1. cubic LiCo2Ge [Fm-3m]: AM05 volume 11 Å^3/atom; vs expt.: volume 11.41 Å³/atom (diffraction)
2. monoclinic Li2PtO3 [C2/m], uniaxial [100] strain of +0.75%: B3LYP computed lowest direct bandgap 4.106 eV; vs expt.: unstrained Li2PtO3 (C2/m): band gap 2.3 eV (UV-visible reflectance)